{"compound": "SiGe", "space_group": "Imm2", "system": "neutral Si-on-Ge antisite (site 5 of 5), 30-atom cell, Si-rich", "method": "DFT-PBEsol", "ΔEf [eV]": 0.04}
{"compound": "tetragonal hafnium oxide(100)", "system": "3.6 Å thick layer", "method": "HSE06@PBE", "calculated band gap [eV]": 5.68, "experimental value": "bulk HfO2 (P21/c): band gap 5.9 eV"}
{"compound": "CoNiGeSi(010)", "space_group": "Pmc21, No. 26", "system": "11.8 Å thick layer", "method": "DFT-PBEsol", "D(E) averaged from about 0.2 eV below to about 0.2 eV above EF [states/eV per atom]": 0.381}
{"compound": "MoCoSi", "system": "(110) slab, around 8 Å in thickness, indices relative to the ordered structure's axes, outermost Co exchanged for Ir", "method": "DFT-PBE", "avg. NN distance rNN [Å]": 2.376, "height difference Δz between the highest and lowest atoms [Å]": 6.362, "minimum distance d_min from a substitution site to any atom in the rest of the slab [Å]": 2.370}
{"compound": "wurtzite-derived magnesium germanium nitride(100)", "system": "8.2 Å thick layer", "method": "DFT (LDA)", "EA [eV]": 3.59}
{"compound": "wurtzite cadmium telluride", "system": "Ga_Cd center, 12.5% Ga doping", "method": "vdW-DF2", "calculated HOMO-LUMO gap [eV]": 0.000}
{"compound": "CuAu-ordered InGaSb2", "space_group": "P-4m2", "system": "neutral In-on-Ga antisite, 32-atom cell, from the pure elements", "method": "DFT (LDA)", "remark": "doubtful", "ΔEf [eV]": 0.04}
{"compound": "tantalum disilicide (TaSi2)", "space_group": "I4/mmm, No. 139", "system": "(001) face, 12.3 Å thick layer", "method": "DFT-PBEsol", "avg. NN distance rNN [Å]": 2.584, "distance between the top and bottom atomic planes of the slab [Å]": 10.42, "min. internuclear distance [Å]": 2.533}
{"compound": "Al5GaP2As4", "space_group": "Cm", "method": "PET-OMat-S (machine-learned potential)", "vL (polycrystal) [km s⁻¹]": 6.028, "transverse sound velocity vt of the polycrystalline aggregate [km s⁻¹]": 3.466, "Debye temperature from elastic wave velocities [K]": 405.2}
{"compound": "2H-silicon carbide", "method": "mBJ", "calculated widest band gap in the vicinity of the Fermi level [eV]": 3.324, "calculated HOMO-LUMO gap [eV]": 3.324, "experimental value": "band gap 3.2 eV (2H)"}
{"compound": "TaWSe4", "space_group": "C2/m, No. 12", "method": "rVV10", "calculated band gap [eV]": 0.00}
{"compound": "CuAu-ordered AlGaAs2", "space_group": "P-4m2, No. 115", "method": "DFT-PBEsol", "Debye temperature from elastic wave velocities [K]": 352.7}
{"compound": "Cd4Hg2S3Se3", "space_group": "P1", "system": "neutral Cd vacancy (site 4 of 4), 24-atom cell, from the pure elements", "method": "SCAN", "remark": "doubtful: it includes the strain energy of another functional's geometry", "ΔEf [eV]": 3.81}
{"compound": "Mg2CuZnO4", "space_group": "Pmmm", "method": "DFT (LDA)", "calculated band gap [eV]": 0.00}
{"compound": "FeB-type hafnium monosilicide(010)", "space_group": "Pnma, No. 62", "system": "9.4 Å thick layer", "method": "DFT-PBEsol", "surface energy γ [J m-2]": 2.10}
{"compound": "1T-titanium diselenide", "system": "nanosheet, 3 ML", "method": "LDA (VWN)", "D(E) averaged from about 0.2 eV below to about 0.2 eV above EF [states/eV per atom]": 0.311}